{"formula": "Nb2Re2S5Te3", "sg": "P3m1", "case": "-1% biaxial strain in the (0001) plane", "xc": "r²SCAN+D3(BJ)", "DOS within ~0.4 eV of E_F [states/eV per atom]": 0.719, "energy relative to the unstrained structure [meV per atom]": 1.821, "average in-plane stress (σ_xx + σ_yy)/2 (tensile > 0) [GPa]": -1.328}
{"formula": "cubic chromium silver telluride CrAg3Te4", "sg": "P-43m", "xc": "MACE-MPA-0 (machine-learned potential)", "Voigt–Reuss–Hill shear modulus [GPa]": 3.84, "Hill Young's modulus E_H [GPa]": 10.54, "c11 [GPa]": 16.30, "c12 [GPa]": 12.57, "c44 [GPa]": 6.20, "VRH Poisson's ratio": 0.373}
{"formula": "cubic ZnO2", "case": "+1.5% [111] uniaxial strain", "xc": "RS-DDH", "remark": "doubtful: the k-points may have missed a band edge, or a crossing of bands", "calculated bandgap energy [eV]": 5.1, "experiment": "ZnO2 (Pa-3): band gap 4.6 eV (nanostructure, optical absorption)"}
{"formula": "tetragonal molybdenum chromium rhodium nitride Mo2CrRhN", "sg": "P4/mmm", "xc": "TPSS", "magnetic moment per atom [Bohr magnetons per atom]": 0.2}
{"formula": "β-Mg2V2O7", "xc": "PET-OMAD-S (machine-learned potential)", "atomic volume [Å3/atom]": 12, "experiment": "volume 12.13 Å³/atom (diffraction)"}
{"formula": "trigonal lithium nickel oxide Li2NiO2", "sg": "P-3m1", "case": "++− spin pattern", "xc": "DFT-LDA", "maximum spin magnetic moment on a single atom [μ_B]": 1.453, "ΔE with respect to the FM-start solution [meV per Ni atom]": 44.71}
{"formula": "tetragonal Ti2Ru2CoCuAl2", "sg": "I-4", "xc": "DFT (PBEsol)", "atomic volume [Å3/atom]": 13}
{"formula": "monoclinic copper bismuth oxide CuBiO2", "sg": "P2_1/m", "case": "ε_biax = -0.75% in the (001) plane", "xc": "DFT (PBEsol)", "remark": "doubtful", "mean clamped-ion dielectric constant": 7.438, "orientationally averaged refractive index in the long-wavelength limit": 2.727}